DFT results

| formula | symmetry | system | functional | calculated lowest direct band-gap energy E_dir [eV] | expt. |
|---|---|---|---|---|---|
| rhombohedral Na₂ClBr | R3̄m, #166 | - | GW (G₀W₀@PBE) | 6.862 | - |
| LiCl | Fm-3m | on the lattice of LiBr | GW (G₀W₀@PBE) | 8.057 | unstrained LiCl (Fm-3m): band gap 9.4 eV |
| rhombohedral Mg₆Sb₃As | R3̄m, #166 | at 4 GPa | r²SCAN | 0.590 | - |
| monoclinic SiO₂ | C2/c, #15 | (010) plane strained biaxially by +1.6%, remaining dimensions unchanged | AM05 | 5.665 | unstrained SiO2 (P42/mnm): optical gap 8.75 eV (single crystal, 290 K, optical absorption threshold) |
| ScTaO4 | Cmmm | on the lattice of VTaO4 | PBE | 2.585 | - |
| příbramite (CuSbSe2) | Pnma | -1.2% biaxial strain in the (010) plane | PBE | 0.578 | - |
| BaSnHf2O6 | Pmm2 | - | r²SCAN | 3.631 | - |
| beta-BiF₃ | - | - | r2SCAN+D3(BJ) | 5.830 | - |
| hexagonal WSSe | P6̄m2, #187 | (0001) plane strained biaxially by +2%, remaining dimensions unchanged | GFN1-xTB (tight binding) | 0.976 | WSSe (alloy, P63/mmc): optical gap 1.77 eV (1 layer, micro-photoluminescence peak) |
| double perovskite Ba₂ZnWO₆ | - | -2.4% strain applied along the [110] axis | PBEsol | 3.097 | - |
| LaScGa2O6 | P4/mmm | - | PBE | 2.363 | - |
| α-HgI₂ | P4₂/nmc, #137 | - | PBE+D3(BJ) | 1.056 | band gap 2.13 eV |
| B3NAs2 | Imm2 | - | PBE0@PBE | 2.163 | - |
| BeS | P63/mmc | - | PBE | 3.425 | - |
| trigonal Mg₃SiSe | P3m1, #156 | - | HSE06 | 0.748 | - |
| monoclinic Sc₂GeSiO₇ | Cm, #8 | - | PBEsol | 4.634 | - |